AgCu (Pmma) by HISS (remark: doubtful) -> mean Fermi velocity 13.60 10⁵ m/s
Lu$_{2}$SiZn (P4/mmm) by HSE06 -> mean Fermi velocity 5.761 10⁵ m/s
SrAgSn (P-6m2) by HSE03 (remark: doubtful) -> mean Fermi velocity 9.122 10⁵ m/s
HfInPd$_{2}$ (P4/mmm) by SCAN (remark: doubtful) -> mean Fermi velocity 5.663 10⁵ m/s
MoRu$_{2}$Ti (P4/mmm), +0.8% isotropic strain within the (100) plane by LDA -> mean Fermi velocity 4.187 10⁵ m/s
Hf2Sn (I4/mmm), -1.5% biaxial strain in the (001) plane by r2SCAN -> mean Fermi velocity 3.506 10⁵ m/s, energy relative to the unstrained cell 6.612 meV/atom, mean in-plane stress, positive in tension -3.324 GPa
TiSe2 (R-3m), +2.4% biaxial strain in the (0001) plane by SOGGA -> mean Fermi velocity 3.344 10⁵ m/s
ordered W$_{0.5}$Mo$_{0.5}$ (Fd$\bar{3}$m) by r²SCAN+SOC (remark: doubtful) -> mean Fermi velocity 4.943 10⁵ m/s
IrCo3 (P-6m2) by LDA (remark: not the ground state) -> mean Fermi velocity 2.602 10⁵ m/s, spin polarisation near the Fermi level 3.99 %, largest spin moment on one atom 1.637 μB
BaCuGaPd (R3m) by LDA (remark: doubtful) -> mean Fermi velocity 4.766 10⁵ m/s
L12 GeMn$_{3}$ (Pm$\bar{3}$m), +1.6% biaxial (111) strain at constant perpendicular cell length by r2SCAN -> mean Fermi velocity 3.057 10⁵ m/s, largest spin moment on one atom 3.257 μB, energy relative to the unstrained cell 6.427 meV/atom, mean in-plane stress, positive in tension 4.274 GPa; vs measured: unstrained GeMn3 (Pm-3m): ordered moment 0.87 μB (powder, for Mn, saturation magnetisation per Mn)
Pt$_{3}$V (Pm$\bar{3}$m), +2% isotropic strain within the (001) plane by r²SCAN-L (remark: doubtful) -> mean Fermi velocity 2.477 10⁵ m/s
L12 Pd$_{3}$V, ε = +4.5% along [001], all other strain components zero by WC (remark: doubtful) -> mean Fermi velocity 2.056 10⁵ m/s
L12 Rh$_{3}$V, +0.8% isotropic strain within the (001) plane by vdW-DF-C09 -> mean Fermi velocity 4.837 10⁵ m/s, energy relative to the unstrained cell 2.632 meV/atom, mean in-plane stress, positive in tension 3.749 GPa
SrZnSn (P-6m2) by rMS-RPBEl (remark: doubtful) -> mean Fermi velocity 4.620 10⁵ m/s
GeIrSr$_{2}$ (R3m) by LDA (remark: doubtful) -> mean Fermi velocity 3.787 10⁵ m/s